First-principles data

formula, space group, case, experimental value, theory, volume [Å³/atom]
TiW4, C2/m, -, -, PBEsol, 15.6
Al2Mg3N4, C2/c, -, -, PBEsol, 10.8
Mo2SSeTe2, P3m1, -, -, PBE+D3(BJ), 21.0
ordered Si0.5Sn0.5, Cm, -, -, revTPSS, 21.0
ordered GaTe0.5S0.5, P-6m2, -, -, MACE-MPA-0+D3(BJ) (machine-learned potential), 25.9
AlB3N4, Imm2, -, -, r2SCAN+D3(BJ), 10.3
FeLaO3, Imma, P = 3 GPa, "FeLaO3 (Pnma) at ambient pressure: volume 12.14 Å³/atom (275 K, diffraction)", PBEsol, 11.0
ordered CdS0.75Se0.25, Pmm2, "(001) biaxial strain, ε = -0.8%", -, MACE-MPA-0 (machine-learned potential), 27.1
Sn4Ni3Pt, R3m, -, -, LDA, 16.6
Co9TiTa2, P-3m1, uniaxial [0001] strain of +1.2%, -, EAM (force field), 12.5
KNaF2, R-3m, -, -, PBE, 16.2
W3MoS8, Pmm2, -, -, GFN1-xTB (tight binding), 17.2